Simulation summary

r²SCAN gives Rb2PdCl2FBr in Amm2 an atomic volume of 30 Å³ per atom. AM05 gives Ge3O4 in Pbam an atomic volume of 13 Å³ per atom. HSE gives Fe4Al3Si in P4/mmm (remark: doubtful: it relaxed to a cell whose proportions differ from the given one's by over 8%) an atomic volume of 12 Å³ per atom. LDA predicts that CuZn3Te4 in P-43m (biaxially strained by +1% in the (110) plane) has an atomic volume of 27 Å³ per atom. optB86b-vdW predicts that ScPdAuSn in F-43m has an atomic volume of 18 Å³ per atom. GGA-PBEsol predicts that MgCaSe2 in R3m has an atomic volume of 30 Å³ per atom. vdW-DF2 predicts that ordered AgNa0.5Li0.5ZnSe2 in C222 has an atomic volume of 33 Å³ per atom. SCAN+rVV10 gives GaAs in P42/mnm an atomic volume of 24 Å³ per atom. Experiment gives GaAs (F-43m) a volume of 22.59 Å³/atom (diffraction). PET-OMAD-S (machine-learned potential) predicts that LiAgAl2Se4 in I-42m has an atomic volume of 23 Å³ per atom. PET-OMat-S (machine-learned potential) predicts that MgYScPt2 in I-4m2 has an atomic volume of 21 Å³ per atom. rev-vdW-DF2 gives ZrS2 in R-3m (biaxially strained by +1.5% in the (0001) plane) an atomic volume of 24 Å³ per atom. GFN1-xTB (tight binding) gives ordered GaAs0.875Sb0.125 in P-4m2 an atomic volume of 25 Å³ per atom. r²SCAN gives ordered Sn0.5Ge0.25Si0.25 in Fmm2 an atomic volume of 29 Å³ per atom. GGA-PBEsol gives In2B5Sb7 in R3m an atomic volume of 21 Å³ per atom. HSE gives ordered K0.5Na0.5Mg0.25Zn0.75P in Fmm2 an atomic volume of 22 Å³ per atom. r²SCAN gives CaBiO3 in R3 an atomic volume of 15 Å³ per atom. GGA-PBEsol predicts that GaAl2Bi3 in Pmn21 has an atomic volume of 32 Å³ per atom. SevenNet-l3i5 (machine-learned potential) predicts that CaMgIn2 in Fm-3m has an atomic volume of 26 Å³ per atom. r²SCAN gives TaHfWMo in P4mm an atomic volume of 17 Å³ per atom. r²SCAN predicts that Mn2As in P4/nmm (uniaxial strain ε = +3% along [100]) has an atomic volume of 16 Å³ per atom. Experiment gives unstrained Mn2As (P4/nmm) a volume of 14.86 Å³/atom (diffraction). GGA-PBEsol gives HgCu2SiS2Se2 in Fmm2 an atomic volume of 20 Å³ per atom. GGA-PBEsol gives CuSn4 in Ccce (-1% uniaxial strain along [010]) an atomic volume of 23 Å³ per atom. GGA-PBEsol predicts that Ge2Sn2Si3C in Amm2 has an atomic volume of 21 Å³ per atom. AM05 gives LaGa2 in Fd-3m an atomic volume of 21 Å³ per atom. When LaGa2 (P6/mmm) is measured, the volume is 23.72 Å³/atom (293 K, diffraction). r2SCAN+D3(BJ) predicts that NbV2MoB4 in Amm2 has an atomic volume of 10 Å³ per atom. GGA-PBEsol predicts that ordered LiTa0.5Nb0.5O3 in R3 has an atomic volume of 11 Å³ per atom. GGA-PBEsol gives GaBiSe2 in C2/m an atomic volume of 25 Å³ per atom. r²SCAN predicts that Be3ZnTe4 in P-43m has an atomic volume of 24 Å³ per atom. N12 gives Ba2Tl2O5 in Ima2 an atomic volume of 18 Å³ per atom. When Ba2Tl2O5 (Pnma) is measured, the volume is 18.17 Å³/atom (diffraction). revM06 predicts that ordered Hg0.75Zn0.25Se in I-42m has an atomic volume of 28 Å³ per atom. GGA-PBEsol predicts that Cs3ClI2 in P-3m1 has an atomic volume of 50 Å³ per atom. GGA-PBEsol predicts that Ga3PAs2 in Cmc21 has an atomic volume of 22 Å³ per atom.